Computed values

Crystal	Space group	Case	Theory	Remark	Result	observed
N3 Nb2 V1	P-6m2	under 8 GPa	PET-OMAD-S (machine-learned potential)	-	cell volume per atom 10 Å³/atom	-
zinc-blende ZnS	-	(111) biaxial strain, ε = -0.5%	Stillinger-Weber (force field)	-	cell volume per atom 20 Å³/atom	unstrained ZnS (F-43m): volume = 20.51 Å³/atom (diffraction)
Cu1 Ir1	P-6m2	-	SevenNet-0 (machine-learned potential)	-	incompressibility 262 GPa	-
B2 In1 N2 P1	P3m1	-	MACE-MPA-0 (machine-learned potential)	without LO-TO splitting	highest-frequency Γ mode without LO–TO splitting 1060 cm-1	-
Bi1 Li4 Nb2 O12 Ta1	R3	ε_[0001] = +3%, uniaxial	DFT (PBEsol)	-	cell volume per atom 11 Å³/atom	-
Cu2 Mn1 Sn1	Ama2	ε_[100] = +1%, uniaxial	DFT (PBEsol)	not the ground state	unit cell dimension a 4.305 Å; lattice parameter b 9.427 Å; c 5.529 Å; volumetric mass density 8.901 g/cm³; average nearest-neighbor distance 2.601 Å; shortest Cu nearest-neighbour distance 2.546 Å	-
Co6 Pt3 Ta1 Ti2	Pmm2	-	EAM (force field)	-	cell volume per atom 13 Å³/atom	-
Co1 Pt1 Si1	Pm	same cell size and shape as PtPdSi	RPBE	-	magnetic moment 0.4 Bohr magnetons per atom	-
ordered Rb0.5Na0.5LiO	Pmn21	ε_[001] = +2.4%, uniaxial	PBE0@PBE	-	calculated smallest direct gap 3.770 eV	-
Ag2 La1 Na1 Zn2	Cm	ε_[010] = -0.8%, uniaxial	DFT (PBEsol)	-	cell volume per atom 21 Å³/atom	-
ordered Ge0.6Si0.4	R3m	(0001) biaxial strain, ε = -0.8%	DFT (LDA)	-	calculated smallest direct gap 0.432 eV	-
cubic ZrH2	-	-	SevenNet-l3i5 (machine-learned potential)	-	formation energy from the elements -0.5 eV atom⁻¹	ZrH2 (I4/mmm): formation enthalpy = -40.4 kcal/mol, or -0.584 eV/atom (single crystal, 298.15 K)
Ag1 Al1 Na4 Sn2	C2/m	ε_[001] = +1%, uniaxial	PET-OMAD-S (machine-learned potential)	-	strain energy per atom 0.322 meV/atom; uniaxial tensile stress (negative in compression) 0.379 GPa	-
HfSnO4	P21/c	-	DFT (PBE)	-	structural energy difference relative to the P-4m2 form -61.78 meV/atom	-
As1 B1 In4 P4	Imm2	-	DFT (LDA)	-	Debye temperature (elastic) 294.1 K	-
Cu2 Mg1 Se2	P-4m2	ε_[100] = +1%, uniaxial	rSCAN	doubtful: the gap is so narrow that the bands may be crossed or inverted	calculated smallest direct gap 0.123 eV	-